| Formula | Symmetry | Functional | Remark | Result | experiment |
|---|---|---|---|---|---|
| C2MnO6Sr | R-3, no. 148 | HSE06 hybrid DFT | - | computed direct gap Eg^dir 5.45 eV | - |
| LaAsO4 (lanthanum arsenate) | I41/amd, no. 141 | HSE06 hybrid DFT | - | computed direct gap Eg^dir 6.12 eV; bandgap calculated with spin–orbit coupling (SOC) 6.11 eV | - |
| Dy2O3 (dysprosia) | Ia-3, no. 206 | GW (G0W0 from r²SCAN) | 4f levels left out | computed direct gap Eg^dir 6.09 eV; spectral weight of the quasiparticle peak at the VBM 0.77; spectral weight of the quasiparticle peak at the CBM 0.85 | band gap = 4.9 eV (optical edge) |
| C8H22I6N2 | P-1, no. 2 | HSE06 hybrid DFT | - | computed direct gap Eg^dir 2.29 eV; bandgap calculated with spin–orbit coupling (SOC) 1.98 eV; computed SOC-corrected minimum direct gap 2.03 eV | - |
| C12H8CdCl2N2 | C2/c | HSE06 hybrid DFT | - | computed direct gap Eg^dir 3.55 eV; bandgap calculated with spin–orbit coupling (SOC) 3.53 eV | - |
| RaSr2Sb2 (radium strontium antimonide) | P-3m1, no. 164 | HSE06 hybrid DFT | - | computed direct gap Eg^dir 2.05 eV; bandgap calculated with spin–orbit coupling (SOC) 1.76 eV; computed SOC-corrected minimum direct gap 1.99 eV | - |
| TlCuPuS3 (thallium copper plutonium sulfide) | Cmcm, no. 63 | r2SCAN meta-GGA | - | computed direct gap Eg^dir 0.47 eV; bandgap calculated with spin–orbit coupling (SOC) 0.22 eV | - |
| Ba3SiO5 | I4/mcm | GW (G0W0 from r²SCAN) | - | computed direct gap Eg^dir 5.75 eV; spectral weight of the quasiparticle peak at the VBM 0.77; spectral weight of the quasiparticle peak at the CBM 0.85; bandgap calculated with spin–orbit coupling (SOC) 5.70 eV; computed SOC-corrected minimum direct gap 5.73 eV | - |
| BaRhF6 (barium hexafluororhodate(IV)) | R-3m, no. 166 | HSE06 hybrid DFT | - | computed direct gap Eg^dir 2.25 eV | - |
| CsMnI3 (cesium manganese iodide) | P63/mmc, no. 194 | HSE06 hybrid DFT | - | computed direct gap Eg^dir 3.89 eV; bandgap calculated with spin–orbit coupling (SOC) 3.69 eV | - |
| C8H14O4 | P21/c, no. 14 | r²SCAN+rVV10 | - | computed direct gap Eg^dir 3.63 eV | - |
| TlLaI (thallium lanthanum iodide) | P-3m1, no. 164 | r²SCAN+rVV10 | - | computed direct gap Eg^dir 0.92 eV; bandgap calculated with spin–orbit coupling (SOC) 0.35 eV | - |
| C14H11N3O2S | P-1, no. 2 | HSE06 hybrid DFT | - | computed direct gap Eg^dir 2.76 eV; bandgap calculated with spin–orbit coupling (SOC) 2.76 eV | - |
| C11H14N2O3 | P1 | r²SCAN+rVV10 | - | computed direct gap Eg^dir 2.69 eV | - |
| BiMgO2F | P21/m | HSE06 hybrid DFT | - | computed direct gap Eg^dir 4.97 eV; bandgap calculated with spin–orbit coupling (SOC) 4.61 eV; computed SOC-corrected minimum direct gap 4.70 eV | - |
| Cu3O18Se6Tl2 | P-1, no. 2 | r²SCAN+U | - | computed direct gap Eg^dir 2.20 eV; bandgap calculated with spin–orbit coupling (SOC) 2.09 eV | - |
| RbTl2InBr6 (rubidium thallium indium bromide) | R-3, no. 148 | HSE06 hybrid DFT | - | computed direct gap Eg^dir 3.90 eV; bandgap calculated with spin–orbit coupling (SOC) 3.72 eV; computed SOC-corrected minimum direct gap 3.85 eV | - |
| Rb2TbDyS4 | P2/m | HSE06 hybrid DFT | 4f levels left out | computed direct gap Eg^dir 3.18 eV | - |
| BSe2 | P21/c | r²SCAN+rVV10 | - | computed direct gap Eg^dir 2.00 eV | - |
| CH3EuO7S | P43, no. 78 | HSE06 hybrid DFT | - | computed direct gap Eg^dir 2.83 eV | - |
| C12H14N2O2S4 | P21/c, no. 14 | HSE06 hybrid DFT | - | computed direct gap Eg^dir 2.05 eV; bandgap calculated with spin–orbit coupling (SOC) 2.05 eV | - |
| Br2S2V | C2/m, no. 12 | HSE06 hybrid DFT | - | computed direct gap Eg^dir 2.59 eV | - |
| Li2HgBr4 (lithium mercury bromide) | I-4, no. 82 | r²SCAN+rVV10 | - | computed direct gap Eg^dir 2.83 eV; bandgap calculated with spin–orbit coupling (SOC) 2.68 eV | - |
| SrP | P-62m | GW (G0W0 from r²SCAN) | - | computed direct gap Eg^dir 2.15 eV; spectral weight of the quasiparticle peak at the VBM 0.76; spectral weight of the quasiparticle peak at the CBM 0.78; bandgap calculated with spin–orbit coupling (SOC) 1.53 eV; computed SOC-corrected minimum direct gap 2.13 eV | - |